Simulation summary

PBEsol gives the hafnium tantalum phosphide HfTa$_6$P$_4$ (P$\bar{6}$m2) a lowest ω$_{opt}$(Γ) (< 0 if imaginary) of 28.91 cm-1.

r2SCAN gives Si$_3$CSe$_8$ (C2) a bulk modulus B$_0$ of 20 GPa.

TM gives ZrMo$_2$SiC$_4$ (P3m1) a density of states N(E) averaged over approximately E$_F$ ± 0.2 eV of 0.341 states/eV per atom.

r2SCAN+rVV10 gives Ti4AlN4 (I4/m) a heat of formation of -1.6 eV per atom.

TASK predicts that intermetallic Fe$_4$Rh$_5$Zn (P4/mmm) has a magnetization M of 1.8 μB/atom.

r2SCAN predicts that Ir2Cu2Al3 (I4mm) has a heat of formation of -0.6 eV per atom.

HSE06 predicts that C10H10Br2N2Pd (C2/m) has a theoretical lowest direct band-gap energy E$_{dir}$ of 3.610 eV.

PBEsol predicts that intermetallic Au$_2$CoSn (P4/mmm) (remark: without LO-TO splitting) has a highest-frequency Γ mode without LO–TO splitting of 175 cm-1.

r2SCAN predicts that the manganese niobium boride Mn$_2$NbB$_4$ (Immm) (remark: doubtful: it includes the strain energy of another functional's geometry) has a heat of formation of -0.6 eV per atom.

r2SCAN+D4 predicts that SrAg$_2$SiTe$_4$ (I222) has a mean atomic volume of 30 Å^3/atom.

r2SCAN gives the manganese sulfide Mn$_5$S$_6$ (P$\bar{3}$1c) (remark: not the ground state) a heat of formation of -1.0 eV per atom.

PBEsol predicts that the zirconium tungsten nitride Zr$_4$WN$_4$ (I4/m) has a heat of formation of -1.6 eV per atom.

HSE06 gives the magnesium aluminum oxide MgAl$_{10}$O$_{16}$ (R3m) (ε_[1$\bar{1}$00] = +0.8%, uniaxial) a strain averaged over the two transverse directions of -0.200 %.

PBEsol gives Hf2Zr2TiS10 (R3m) a density of states N(E) averaged over approximately E$_F$ ± 0.4 eV of 0.325 states/eV per atom.

LDA predicts that Cr2B (I4/mcm) has a mean atomic volume of 9 Å^3/atom. Measurements on it find a volume of 9.67 Å³/atom (diffraction).

MACE-MPA-0 (machine-learned potential) predicts that HfPd$_2$Te$_3$Se$_3$ (P3m1) has a mean atomic volume of 26 Å^3/atom.

RS-DDH predicts that C$_{18}$H$_4$Cl$_4$As$_4$S$_4$ (P$\bar{1}$) (at 1 GPa) has a theoretical lowest direct band-gap energy E$_{dir}$ of 2.046 eV.

PBEsol+SOC predicts that niobium gallium carbide (R$\bar{3}$m) (lattice parameters set to V$_2$GaC values) has a theoretical energy band gap of 0.0 eV.

PET-OMAD-S (machine-learned potential) gives In2S3 (R-3c) a mean atomic volume of 22 Å^3/atom. Measurements on it find a volume of 21.83 Å³/atom (diffraction).

vdW-DF-C09 gives the platinum telluride PtTe (R$\bar{3}$m) ([11$\bar{2}$0], [1$\bar{1}$00] shear strain component = +1.5%) a theoretical energy band gap of 0.0 eV. In experiments on unstrained PtTe (R-3m), the band gap is 0 eV (a metal, no gap).

LDA gives SrAgIn (P-62m) a density of states N(E) averaged over approximately E$_F$ ± 0.2 eV of 0.617 states/eV per atom.

SevenNet-l3i5 (machine-learned potential) gives MgGeTeO$_6$ (P312) a G$_H$ of 61.18 GPa, an isotropic Young's modulus in the Voigt–Reuss–Hill (VRH) scheme of 155.4 GPa, a second-order elastic constant C$_{11}$ of 264.0 GPa, a second-order elastic constant C$_{12}$ of 110.7 GPa, a second-order elastic constant C$_{13}$ of 46.93 GPa and a second-order elastic constant C$_{33}$ of 145.7 GPa.

PBEsol gives Fe3Mn2Ni5 (P3m1) (remark: doubtful) a heat of formation of 0.0 eV per atom.

HSE06 gives K2PbSnGeS4 (Cm) a theoretical energy band gap of 1.4 eV.